[rev-vdW-DF2] MoWSe2Te2 (P-6m2): volume = 23 Å³ per atom
[PBE+D3(BJ)] CuC2N2S2 (P-1), -1% (010) biaxial strain: lattice constant a = 3.777 Å, lattice constant b = 5.534 Å, lattice constant c = 5.926 Å, density = 2.588 g/cm³, mean distance to the nearest neighbour = 1.408 Å, shortest distance from C to its first shell of neighbours = 1.182 Å [lab value: CuC2N2S2 (triclinic chain structure, P-1): a = 3.916, b = 5.656, c = 6.068 Å (295 K, synchrotron powder XRD, on the paper's own axes); unstrained CuC2N2S2 (P-1): density 2.356 g/cm³]
[DFT-PBEsol] Zn3SSe2 (I-4m2): lowest optical phonon at the zone centre (negative if imaginary) = 61.05 cm⁻¹
[DFT-PBEsol] Fe2Co4GePb (P4/mmm): spin polarisation near the Fermi level = -37.85 %, largest spin moment on one atom = 2.805 μB
[PET-OMat-S (machine-learned potential)] Hf2FeNaO6 (I-42m) (remark: not the ground state): volume = 12 Å³ per atom
[r²SCAN+rVV10] stannane (Cmcm): density of states within about 0.2 eV of the Fermi level = 0.132 states/eV per atom
[DFT-PBE] CuZr3 (Pm-3m), uniaxial strain ε = -1.5% along [111]: density of states within about 0.2 eV of the Fermi level = 1.251 states/eV per atom, mean Fermi velocity = 2.862 10⁵ m/s
[DFT-PBE] Na5Ag3O4 (I4/mmm), at the lattice parameters of In3Na5O4: mean distance to the nearest neighbour = 2.287 Å, mean distance from the Ag site to its 2 nearest neighbours = 2.204 Å
[DFT-PBEsol] molybdenum trisulfide, free-standing 2D crystal: calculated band gap = 0.5 eV
[DFT-PBE] Au3CsSe2 (P-3m1), -2.25% (10-10) biaxial strain (remark: without LO-TO splitting): highest zone-center phonon frequency = 232 cm⁻¹
[PET-OMat-S (machine-learned potential)] TiHfPb2O6 (I4/m), -1.5% (001) biaxial strain: energy relative to the unstrained cell = 5.234 meV/atom, mean in-plane stress, positive in tension = -4.259 GPa
[PBE0] InScAl2N4 (P2/m): calculated smallest direct gap = 3.891 eV
[DFT (r2SCAN)] NiO8Cl2, free-standing 2D crystal: electron affinity = 5.6 eV
[GFN1-xTB (tight binding)] open-framework silicon (Si24) (Cmcm): volume = 24 Å³ per atom [lab value: Si (Fd-3m): volume 20.02 Å³/atom (300 K, diffraction)]
[PBE+U] Ni2LaBaO5 (P4/mmm): net magnetic moment = 0.3 μB per atom
[DFT-PBEsol] HZO (I41/a): density = 8.380 g/cm³, mean distance to the nearest neighbour = 2.064 Å, lattice constant a = 5.057 Å, lattice constant c = 10.34 Å, mean distance from the Zr site to its 4 nearest neighbours = 2.073 Å